Computed values

| formula | symmetry | system | theory | remark | result | experiment |
|---|---|---|---|---|---|---|
| tetragonal ScPtAg | I4mm, No. 107 | - | DFT (PBEsol) | - | formation energy -0.72 eV/atom | - |
| Cd2Hg2S3Se | Amm2 | - | PET-MAD-S 1.6 (machine-learned potential) | - | volume 26.6 Å³/atom | - |
| cubic RuCuZnSn | F-43m, No. 216 | - | optB88-vdW | - | formation energy 0.09 eV/atom | - |
| As2O3 | Fdd2 | - | optB88-vdW | - | volume 17.5 Å³/atom | As2O3 (P21/c): volume = 15.41 Å³/atom (diffraction) |
| tetragonal AgCd<sub>2</sub>InO<sub>4</sub> | I-42m, No. 121 | - | DFT (PBEsol) | - | lowest optical phonon at the zone centre (negative if imaginary) 35.17 cm⁻¹ | - |
| CsRbAuI | F-43m | - | DFT-LDA | doubtful: it includes the strain energy of another functional's geometry | formation energy -0.91 eV/atom | - |
| rhombohedral BeCdZn<sub>2</sub>S<sub>4</sub> | R3m, No. 160 | (0001) biaxial strain, ε = -1.5% | r2SCAN meta-GGA | - | lattice constant a 3.731 Å; lattice constant c 38.20 Å; density 4.115 g/cm³; mean distance to the nearest neighbour 2.264 Å; shortest distance from S to its first shell of neighbours 2.081 Å; longest distance from S to its first shell of neighbours 2.501 Å | - |
| rhombohedral LiLuC<sub>2</sub>O<sub>6</sub> | R-3, No. 148 | - | MACE-MPA-0 (machine-learned potential) | - | formation energy -2.34 eV/atom | - |
| monoclinic Ca<sub>2</sub>Ta<sub>2</sub>O<sub>7</sub> | C2/m, No. 12 | - | r2SCAN meta-GGA | without LO-TO splitting | highest zone-center phonon frequency 906 cm-1 | - |
| L21 MnCo<sub>2</sub>Ge | - | (001) biaxial strain, ε = -1.5% | r2SCAN meta-GGA | - | density 8.990 g/cm³; mean distance to the nearest neighbour 2.451 Å; shortest distance from Co to its first shell of neighbours 2.451 Å; longest distance from Co to its first shell of neighbours 2.451 Å; strain normal to the (001) plane 1.709 % | - |
| trigonal Sn<sub>3</sub>S<sub>2</sub>Se<sub>4</sub> | P-3m1, No. 164 | biaxially strained by +4.5% in the (0001) plane, cell otherwise fixed | HSE12s | - | theoretical smallest direct gap 1.509 eV | - |
| hexagonal MgPdGa | P-6m2, No. 187 | - | DFT (PBEsol) | - | phonon-limited resistivity at 300 K 8.3 μΩ cm | - |
| FrYSe2 | R-3m | -0.8% uniaxial strain along [11-20] | mBEEF | - | volume 33.9 Å³/atom | - |
| GaAl2As3 | C2221 | - | GW (G0W0 from PBE) | - | theoretical smallest direct gap 1.821 eV | - |
| rhombohedral NaRb<sub>2</sub>TlF<sub>6</sub> | R-3, No. 148 | (0001) biaxial strain, ε = -2.25% | mBJ | - | theoretical smallest direct gap 5.912 eV | - |
| tetragonal Ba<sub>2</sub>SrNa | P4mm, No. 99 | - | DFT (PBEsol) | - | elastic constant C13 8.73 GPa; elastic constant C33 11.16 GPa; elastic constant C44 10.48 GPa; Drude plasma energy (mean over directions) 2.161 eV; Drude plasma energy (in the basal plane) 2.367 eV; resistivity times mean free path, ρλ (mean over directions) 29.30 10⁻¹⁶ Ω m² | - |
| CuGaCl4 | I-4 | - | HSE06 hybrid DFT | - | volume 28.3 Å³/atom | CuGaCl4 (P-42c): volume = 24.90 Å³/atom (288 K, diffraction) |
| monoclinic CuCdGaS<sub>3</sub> | Cm, No. 8 | - | r2SCAN meta-GGA | - | elastic Debye temperature 300.2 K | - |
| tetragonal Hf<sub>2</sub>N<sub>2</sub>O | I4/mmm, No. 139 | - | M06-2X | - | theoretical smallest direct gap 5.859 eV | - |
| rhombohedral Rh<sub>4</sub>As<sub>4</sub>SeS<sub>3</sub> | R3, No. 146 | - | HSE06 hybrid DFT | - | volume 16.4 Å³/atom | - |
| trigonal Pb<sub>3</sub>SrNb<sub>2</sub>O<sub>9</sub> | P-3m1, No. 164 | at the lattice parameters of Ba<sub>3</sub>SrNb<sub>2</sub>O<sub>9</sub> | r2SCAN meta-GGA | - | lowest optical phonon at the zone centre (negative if imaginary) -146.1 cm⁻¹ | - |
| trigonal Cs<sub>3</sub>Nb<sub>2</sub>BiO<sub>9</sub> | P-3m1, No. 164 | - | MACE-MPA-0 (machine-learned potential) | - | elastic constant C44 57.54 GPa; Poisson's ratio (Hill average) 0.120; longitudinal speed of sound in a polycrystal 4.600 km/s; transverse speed of sound in a polycrystal 3.022 km/s; elastic Debye temperature 392.4 K | - |
| tetragonal BeS | P4<sub>2</sub>/mnm, No. 136 | -0.5% uniaxial deformation along [001] | DFT-LDA | - | volume 14.5 Å³/atom | - |
| orthorhombic Al<sub>3</sub>NPAs | Imm2, No. 44 | (001) biaxial strain, ε = -1% | PBEsol0 | - | theoretical smallest direct gap 1.695 eV | - |